AlB2-type CrB2 by PBEsol => formation enthalpy -0.39 eV/atom [experiment: formation enthalpy -30 kcal/mol (298 K)]
orthorhombic BaHgSe2 (Pmc21, no. 26), at the r2SCAN+rVV10 geometry by DD-r2SCANH with spin-orbit coupling => calculated minimum direct band gap 1.78 eV [experiment: band gap 1.56 eV (optical diffuse reflectance spectroscopy)]
monoclinic KPb2Cl5 (P21/c, no. 14) by rev-vdW-DF2 (remark: it relaxed far from the starting structure) => bulk modulus B 26 GPa
rock-salt CrN (Fm-3m) by PET-OMATPES (a learned potential that was trained on r2SCAN), at its own relaxed structure and not DFT's => formation enthalpy -0.84 eV/atom [experiment: formation enthalpy -29.8 kcal/mol (298 K)]
monoclinic LaVO4 (P21/c, no. 14), single point on the r2SCAN geometry by r2SCAN0 => calculated band gap E_g 6.21 eV [experiment: band gap 3.5 eV (monoclinic monazite, powder)]
orthorhombic ZnSb by SCAN => longitudinal acoustic velocity (v_L) 3.94 km s⁻¹, transverse sound velocity 2.27 km s⁻¹, Debye temperature θ_D 259 K [experiment: longitudinal speed of sound 4.088 km/s (polycrystal, 295 K, ultrasonic pulse-echo), transverse speed of sound 2.25 km/s (at room temperature, from ultrasonic elastic constants), Debye temperature 225 K (orthorhombic, 80 K)]
hcp Cd (P63/mmc) by rVV10 => lattice parameter a 3.058 Å, c 5.729 Å [experiment: a = 2.974, c = 5.606 Å (hcp, 298 K)]
tetragonal CdMoTeO6 (P-421m, no. 113) by RPBE (remark: it relaxed far from the starting structure) => calculated minimum direct band gap 3.44 eV [experiment: band gap 3.59 eV (tetragonal)]
rhombohedral Bi2MnTe4 (R-3m, no. 166) by RPBE (remark: it relaxed far from the starting structure) => spin magnetic moment μ_S on the manganese atom 4.35 μ_B [experiment: ordered moment 4.04 μB (for Mn, 10 K, neutron powder diffraction)]
lacunar spinel GaV4Se8 (F-43m, no. 216) by BEEF-vdW => lattice parameter a 10.309 Å [experiment: a = 10.141 Å (cubic lacunar spinel, powder, 300 K, x-ray diffraction)]
CaGeO3 perovskite (Pnma) by PBE0 => formation enthalpy -2.32 eV/atom [experiment: CaGeO3 (P-1): formation enthalpy -1280 kJ/mol (298 K, thermochemical tables)]
monoclinic Ba2ZnV2O8 (P21/c, no. 14) by r2SCAN+D4 => formation enthalpy -2.87 eV/atom
cubic perovskite CsCaCl3 (Pm-3m, no. 221), at the r2SCAN+rVV10 geometry by HSE06 => calculated band gap E_g 6.85 eV
ScAg2 (I4/mmm) by rVV10 => volume per atom 19.2 Å^3/atom
BeAlSiO4(OH) (P21/c) by PBE0 => optical dielectric constant 2.69
wurtzite AlN (P63mc, no. 186) by vdW-DF-cx => formation enthalpy -1.54 eV/atom [experiment: formation enthalpy -80 kcal/mol (291 K)]
orthorhombic Ba2SiO4 (Pnma) by optB86b-vdW => lattice parameter a 7.505 Å, length of lattice vector b 5.781 Å, c 10.224 Å [experiment: a = 7.507, b = 5.811, c = 10.22 Å (powder XRD, on the paper's own axes)]
tetragonal TlInSe2 (I4/mcm, no. 140) by HSE06+D3 => G (polycrystalline average) 18.6 GPa, effective isotropic Young modulus Y 47.1 GPa, ν_iso 0.266, C11 54.7 GPa, C12 18.1 GPa, C13 18.6 GPa [experiment: C11 42.11 GPa (single crystal, ultrasonic pulse-echo overlap), C12 12.59 GPa (single crystal, ultrasonic pulse-echo overlap), C13 8.93 GPa (single crystal, ultrasonic pulse-echo overlap)]
rhombohedral Sm by LDA => volume per atom 30.3 Å^3/atom [experiment: volume 33.12 Å³/atom (diffraction)]
Ba3ThSe7 (Imm2) by SCAN => calculated minimum direct band gap 1.23 eV
chalcopyrite ZnGeAs2 by r2SCAN0 => C33 119 GPa, C44 61.4 GPa, C66 59.7 GPa
hexagonal Pd2Ge (P-62m) by PBE0 => lattice parameter a 6.680 Å, c 3.473 Å [experiment: a = 6.712, c = 3.408 Å (Fe2P type)]
orthorhombic KClO4 (Pnma, no. 62) by PBE+D3 => volume per atom 15.4 Å^3/atom [experiment: volume 14.80 Å³/atom (120 K, diffraction)]
tetragonal Nd10OSe14 (I41/acd, no. 142) by vdW-DF2 => volume per atom 28.1 Å^3/atom [experiment: volume 25.10 Å³/atom (293 K, diffraction)]